{"formula": "Mg3Zn4O7", "sg": "R3m, no. 160", "xc": "optB88-vdW", "directional harmonic mean hole mass ⟨1/mh*⟩⁻¹ [m_e]": 0.877}
{"formula": "Au2Ag3", "sg": "Immm, no. 71", "xc": "SevenNet-l3i5 (machine-learned potential)", "Voigt–Reuss–Hill shear modulus [GPa]": 20.25, "Young's modulus E in the Hill approximation [GPa]": 57.20, "Hill-averaged Poisson ratio": 0.413, "polycrystalline longitudinal elastic wave velocity vl [km/s]": 3.214, "S-wave velocity of the polycrystalline material [km/s]": 1.240, "Debye temperature (elastic) [K]": 159.4}
{"formula": "SbOBr", "sg": "P4/nmm", "xc": "DFT (PBEsol)", "density [g/cm3]": 5.990, "average nearest-neighbor distance [Å]": 2.533, "unit-cell parameter a [Å]": 3.793, "c-axis length [Å]": 8.387, "average distance from the Sb site to its 4 nearest neighbors [Å]": 2.253}
{"formula": "AuIn2", "sg": "P4/mmm, no. 123", "xc": "LAK", "volume [Å³ per atom]": 26.4, "experiment": "AuIn2 (Fm-3m): volume 22.91 Å³/atom (diffraction)"}
{"formula": "Ba4ZnAl", "sg": "P4/mmm", "xc": "r2SCAN meta-GGA", "basal-plane ρe-ph at 300 K [μΩ·cm]": 35.75, "phonon resistivity ρph parallel to c at T = 300 K [μΩ·cm]": 104.7, "λe-ph": 0.318, "electron mean free path at 300 K [nm]": 6.316}
{"formula": "Zr3Ti3Al2Si", "sg": "P-62m, no. 189", "case": "at the lattice parameters of Zr3Ti3Sn2Si", "xc": "r2SCAN meta-GGA", "average nearest-neighbor distance [Å]": 2.757, "average distance from the Al site to its 9 nearest neighbors [Å]": 2.915}
{"formula": "TiCuZnGa", "sg": "Pmmm", "xc": "r2SCAN meta-GGA", "D(E) averaged from about 0.2 eV below to about 0.2 eV above EF [states/eV per atom]": 0.646, "average electron speed at the Fermi level [10⁵ m/s]": 3.926, "unscreened plasma energy averaged over polarisation directions [eV]": 4.801, "(ρλ)_avg over directions [10⁻¹⁶ Ω m²]": 10.12}
{"formula": "SrCu2Sn2", "sg": "C2/m, no. 12", "case": "+2% [001] uniaxial strain, lateral dimensions fixed", "xc": "HSE06 hybrid DFT", "D(E) averaged from about 0.2 eV below to about 0.2 eV above EF [states/eV per atom]": 0.304, "E(ε) − E(0) [meV atom⁻¹]": 4.073, "uniaxial stress (+ tensile, − compressive) [GPa]": 2.807}
{"formula": "MgScGa2", "sg": "P4/mmm, no. 123", "xc": "MACE-MPA-0 (machine-learned potential)", "Voigt–Reuss–Hill shear modulus [GPa]": 44.48, "Young's modulus E in the Hill approximation [GPa]": 109.8, "C11 [GPa]": 112.6, "C12 [GPa]": 29.48, "C13 [GPa]": 56.60, "C33 [GPa]": 113.9}
{"formula": "Tl3VSe4", "sg": "I-43m, no. 217", "case": "+4.5% (111) biaxial strain", "xc": "HSE06 hybrid DFT", "calculated band gap [eV]": 2.23}
{"formula": "In4S2Te3Se", "sg": "P1", "xc": "DFT (PBEsol)", "formation enthalpy [eV atom⁻¹]": -0.37}
{"formula": "SrIrGe2", "sg": "R-3m, no. 166", "xc": "HISS+SOC", "calculated band gap [eV]": 0.00}
{"formula": "Cu2HgSnTe4", "sg": "I-42m, no. 121", "case": "+0.75% shear deformation between [110] and [001]", "xc": "DFT (PBEsol)", "E(ε) − E(0) [meV atom⁻¹]": 0.143, "shearing stress [GPa]": 0.207}
{"formula": "CrWMo2Pt8", "sg": "I4/mmm, no. 139", "xc": "DFT (PBEsol)", "volume [Å³ per atom]": 14.7}
{"formula": "Hf2ZrSe2Te4", "sg": "P3m1, no. 156", "case": "under uniaxial strain of +1.6% in the [11-20] direction", "xc": "r²SCAN+D3(BJ)", "average lateral strain [%]": -0.329}
{"formula": "BaSr5SSe3Te2", "sg": "Cm", "case": "-2.4% uniaxial strain along [100], other dimensions held", "xc": "DD-RSH-CAM", "calculated band gap [eV]": 3.20}